Formula	Symmetry	Case	Method	Remark	Result	observed
L10 AuCu	-	at 6 GPa	GGA-PBEsol	without LO-TO splitting	highest-frequency Γ mode without LO–TO splitting 222 cm^-1	-
β-PbO$_{2}$	No. 136	-	GGA-PBE	-	atomic volume 14.7 Å^3/atom	volume 13.88 Å³/atom (diffraction)
BN	F-43m	-4.5% biaxial strain in the (001) plane	GGA-PBEsol	-	bulk modulus B$_{0}$ 496 GPa	unstrained BN (zincblende, F-43m): bulk modulus 401 GPa (ceramic)
cassiterite (SnO$_{2}$)	-	under biaxial strain of -2% in the (001) plane	PBEsol+D3	without LO-TO splitting	highest-frequency Γ mode without LO–TO splitting 769 cm^-1	unstrained SnO2 (P42/mnm): highest zone-centre phonon 781 cm⁻¹ (Raman)